DFT results

Sr6SiGeO2 (Imm2), at 2 GPa | vdW-DF3-opt1 (remark: doubtful: the gap is so narrow that the bands may be crossed or inverted) | computed band gap 0.05 eV
BaCd2 (Fd-3m), on the lattice of BaIn2 | MS-PBEl | computed band gap 0.00 eV
V2CN (P3m1), on the lattice of Ta2CN | TPSS | computed band gap 0.00 eV
K2LiScI2Br4 (No. 87) | r2SCAN50 | computed band gap 7.11 eV
Ba2ZrSnO6 (No. 123) | evGW@r2SCAN | computed band gap 4.45 eV [lab value: BaZr0.5Sn0.5O3 (alloy, Pm-3m): band gap = 4.2 eV (UV-vis diffuse reflectance at room temperature)]
GeS (No. 166) | HSE06 hybrid DFT | computed band gap 0.45 eV [lab value: GeS (Pnma): band gap = 1.59 eV (single crystal, room-temperature absorption)]
AlNbO4 (No. 13), biaxially strained by -2% in the (100) plane | GW (G₀W₀@PBEsol) | computed band gap 5.04 eV
CoSe (No. 194) | r2SCAN meta-GGA | computed band gap 0.00 eV